Calculated properties

With GW (G0W0@r2SCAN), we obtain for wurtzite BN a calculated band gap of 7.37 eV. In the lab, BN (hexagonal, P63/mmc) shows a band gap of 5.95 eV (single crystal, direct).
With G0W0 with spin-orbit coupling, we obtain for Ga2GeN4Zn [Pmn21, No. 31] a calculated band gap of 3.41 eV. Experiment gives Ga2GeN4Zn (alloy, P63mc) a band gap of 3.02 eV.